First-principles data

| compound | space group | system | functional | result | lab value |
|---|---|---|---|---|---|
| monoclinic Zr2FeSi2 | C2/m | - | DFT-r2SCAN | net magnetic moment μ 0.00 μ_B/atom | - |
| tetragonal Ga4SnSb2Se | I-42m | - | DFT-HSE06 | calculated bandgap energy 0.56 eV | - |
| monoclinic Cd(C4H4N2)(SCN)2 | P21/m | - | DD-RSH-CAM with spin-orbit coupling | calculated lowest direct band-to-band transition energy minus band gap in DD-RSH-CAM 0.09 eV | - |
| hexagonal Bi2Si3O9 | P63/m | (0001) surface plane | the study of adsorption in HSE06+D4 (starting from r2SCAN's structures) | adsorption energy of hydrogen from HSE06 with the D4 dispersion correction 0.57 eV | - |
| monoclinic GaAl2N3 | Cm | (101) surface plane | HSE06, as a correction to r2SCAN+rVV10 | ionisation energy calculated with HSE06 6.57 eV; E_vac − E_C (HSE06) 1.85 eV | - |
| zinc(II) oxide | - | (10-10) surface plane | the study of adsorption in HSE06 (starting from r2SCAN+U's structures) | HSE06 adsorption energy of CO -0.32 eV | - |
| NaGaGe2O6 clinopyroxene | - | - | DFT-HSE06 | formation energy -1.83 eV per atom | - |
| scheelite-type AgTcO4 | I41/a | - | DFT-r2SCAN | formation energy -1.24 eV per atom | - |
| rhombohedral SrCdHf7O16 | R3 | - | DFT-r2SCAN | net magnetic moment μ 0.00 μ_B/atom | - |
| triclinic Ca16LaMo15O48 | P1 | - | r2SCAN+U | formation energy -2.67 eV per atom | - |
| triclinic La2TaNb(PO4)4(SO4)2 | P1 | - | HSEsol | calculated E_g^dir 4.28 eV; calculated band gap with SOC 4.27 eV; density ρ 3.53 g/cc; energy relative to the most stable decomposition products 63 meV per atom | - |
| ZrBe16Ge7Si8P32 | I-4 | - | r2SCANh | net magnetic moment μ 0.00 μ_B/atom | - |
| Ba2NiWO6 | Fm-3m | - | r2SCAN+U+rVV10 | volume per atom 13.1 Å³ per atom | volume = 13.11 Å³/atom (diffraction) |
| hexagonal Ba2CuZn | P63/mmc | - | r2SCAN+rVV10 | net magnetic moment μ 0.00 μ_B/atom | - |
| rhombohedral YInTe2 | R-3m | - | DFT-r2SCAN | formation energy -1.16 eV per atom | - |
| triclinic CuTi8O10(O2)(SO4)7 | P1 | - | DFT-r2SCAN | net magnetic moment μ 0.02 μ_B/atom | - |